{"compound": "Pd (palladium)", "system": "(311) film, thickness ~10 Å, Co replacing the outermost Pd atoms", "method": "LDA", "magnetic moment [μ_B/atom]": 0.73}
{"compound": "Sc4InGaAl2O12", "space_group": "R3", "method": "MACE-MPA-0+D3(BJ) (machine-learned potential)", "incompressibility [GPa]": 181}
{"compound": "Sb4STe5", "space_group": "P1", "system": "Sb_Te⁰ (site 2 of 5), 30-atom cell, μi = μi(pure element)", "method": "PBE+D3(BJ)", "formation enthalpy [eV]": 0.73}
{"compound": "AlGaSb2", "space_group": "P-4m2", "method": "PBE", "crystallographic density Dx [g/cc]": 4.711, "⟨dNN⟩ [Å]": 2.690, "mean nearest-neighbour (NN) distance of gallium for a coordination number of 4 [Å]": 2.691, "mean nearest-neighbour (NN) distance of aluminum for a coordination number of 4 [Å]": 2.690}
{"compound": "SmSI-type hafnium nitride chloride", "system": "O_N, 1 in every 8, with +1.6% equibiaxial strain parallel to (0001) in the ordered crystal's frame", "method": "PBE+D3(BJ)", "a-axis length [Å]": 3.631, "c [Å]": 27.28, "mean dopant-site bond length (CN = 4) [Å]": 2.178, "lattice volume change on a per-atom basis [%]": -0.214}
{"compound": "AgCd", "space_group": "Pm-3m", "system": "(110) surface, 7.0 Å film", "method": "r²SCAN+D3(BJ)", "remark": "doubtful: it includes the strain energy of another functional's geometry", "E_surf [J m⁻²]": 1.07}
{"compound": "LiAg3Cl4", "space_group": "C2/m", "system": "(1 0 0) slab, 19.1-Å-thick slab", "method": "HSE06@PBE", "calculated bandgap [eV]": 3.02}
{"compound": "Sc2AlN3", "system": "(10-10) film, ~8 Å thick ({211} of the parent cubic lattice), outermost Sc replaced by Y", "method": "PBE", "electron affinity χ [eV]": 2.65}
{"compound": "rutile-type chromium dioxide", "system": "(0 0 1) slab, 7.2-Å-thick slab", "method": "PBEsol", "electronic DOS in a window of about ±0.2 eV centered on the Fermi energy [states/eV per atom]": 0.169, "maximum local spin moment [μB]": 2.608}
{"compound": "Ga2Al2GeO8", "space_group": "C2/m", "system": "N_O (next to 1 Ga and 2 Ge), 1 out of 16", "method": "r²SCAN+rVV10", "net magnetic moment of the simulation cell (spin only) [μB]": 1, "maximum local spin moment [μB]": 0.641}
{"compound": "HfZr3N4", "space_group": "Imm2", "system": "(1 0 0) slab, 4.7-Å-thick slab", "method": "r2SCAN", "E_surf [J m⁻²]": 2.60}
{"compound": "InGa2Al2P5", "space_group": "Imm2", "system": "(1 0 0) slab, 7.8-Å-thick slab", "method": "PBEsol", "⟨dNN⟩ [Å]": 2.357, "film thickness (nucleus to nucleus) [Å]": 6.609, "minimum distance between any two atoms [Å]": 2.318}
{"compound": "HfZrGe2O8", "space_group": "Pm", "method": "PBE", "mean nearest-neighbour (NN) distance of germanium for a coordination number of 5 [Å]": 1.864}
{"compound": "Al2PAs", "space_group": "R3m", "system": "(11-20) slab, 9.9-Å-thick slab", "method": "PBE+D3", "remark": "doubtful: it includes the strain energy of another functional's geometry", "E_surf [J m⁻²]": 1.00}
{"compound": "Zr2TiC3", "space_group": "Immm", "method": "PBE", "electronic DOS in a window of about ±0.4 eV centered on the Fermi energy [states/eV per atom]": 0.169, "Drude ħω_p (rms average over x, y and z) [eV]": 3.228, "ρ0λ averaged over transport directions [10⁻¹⁶ Ω m²]": 28.90, "mixing energy relative to ZrC and TiC in the Fm-3m structure [meV per atom]": 64.01}
{"compound": "Sc2S3 (scandium(III) sulfide)", "space_group": "C2/m", "system": "Br_S (site 1 of 2), 1 out of 18", "method": "PBEsol", "remark": "doubtful", "substitution energy [eV]": 0.05}
{"compound": "galena (lead sulfide)", "system": "(0 0 1) slab, 11.8-Å-thick slab", "method": "LAK", "E_vac − E_VBM [eV]": 4.56, "expt.": "PbS (Fm-3m): ionisation energy = 5 eV (photoemission threshold)"}
{"compound": "Sb2Te3 (antimony telluride)", "space_group": "R-3m", "system": "sheet, 2-layer stack", "method": "HSE06", "calculated bandgap [eV]": 0.59, "expt.": "bulk Sb2Te3 (R-3m): band gap = 0.3 eV (300 K)"}
{"compound": "Ba2N2C2S2ICl", "space_group": "Pm", "method": "PBEsol", "remark": "doubtful", "mh* (harmonic average over directions) [m_0]": 1.197}
{"compound": "Sn2Ge2SSe3", "space_group": "Pm", "system": "V_Se⁰ (site 3 of 6), simulation box of 32 atoms", "method": "r²SCAN+rVV10", "mean outward NN displacement Δr around the defect [Å]": -0.370, "maximum change in position of a host atom [Å]": 0.579}
{"compound": "MnCoAs", "space_group": "Pmm2", "method": "PBEsol", "remark": "doubtful", "formation energy per atom [eV atom⁻¹]": -0.19}
{"compound": "Sn2SO3", "space_group": "R-3m", "method": "r2SCAN", "a-axis length [Å]": 6.727, "c [Å]": 15.20}
{"compound": "SnGe", "space_group": "F-43m", "system": "(1 1 0) slab, 8.8 Å film with H-terminated surfaces", "method": "PBE", "electron affinity χ [eV]": 4.00}
{"compound": "SiS2", "space_group": "P21/c", "method": "PBE+D3(BJ)", "average volume per atom [A^3/atom]": 22.4, "expt.": "SiS2 (I-42d): volume = 21.34 Å³/atom (diffraction)"}
{"compound": "Sn4SSe7", "system": "sheet", "method": "HSE06", "remark": "doubtful", "E_vac − E_VBM [eV]": 6.64}
{"compound": "Ag2CuSn", "space_group": "P21/m", "system": "(0 1 0) slab, 9.1-Å-thick slab", "method": "PBEsol", "electronic DOS in a window of about ±0.2 eV centered on the Fermi energy [states/eV per atom]": 0.266}
{"compound": "MgHgS2", "space_group": "R3m", "system": "(11-20) surface, 4.1 Å film", "method": "GLLB-SC", "calculated bandgap [eV]": 4.66}
{"compound": "thiogallate-type cadmium thioaluminate", "system": "V_S⁰, simulation box of 35 atoms", "method": "HSE06@PBE", "calculated largest eigenvalue gap in the neighborhood of the Fermi level [eV]": 3.018, "calculated E_gap (HOMO-LUMO) [eV]": 3.018, "expt.": "CdAl2S4 (I-4): optical gap = 3.94 eV (assuming a direct transition, at 85 K, from optical transmittance and reflectance, on a single crystal)"}
{"compound": "MgAu", "space_group": "R-3m", "method": "PBE", "calculated bandgap [eV]": 0.00}
{"compound": "B6N5P", "space_group": "R3", "system": "B_P⁰, 48-atom cell, μi = μi(pure element)", "method": "PBE", "remark": "doubtful: it includes the strain energy of another functional's geometry", "formation enthalpy [eV]": 1.88}
{"compound": "ZrS2 (zirconium disulfide)", "space_group": "P21/c", "system": "(0 1 0) slab, 12.7-Å-thick slab", "method": "r2SCAN", "E_vac − E_VBM [eV]": 4.25, "expt.": "ZrS2 (P-3m1): ionisation energy = 6.9 eV (single crystal, (001) face, photoemission threshold)"}
{"compound": "HfTi4N5", "space_group": "C2/m", "system": "V_N⁰ (next to 6 Ti), simulation box of 30 atoms", "method": "rev-vdW-DF2", "electronic DOS in a window of about ±0.4 eV centered on the Fermi energy [states/eV per atom]": 0.437}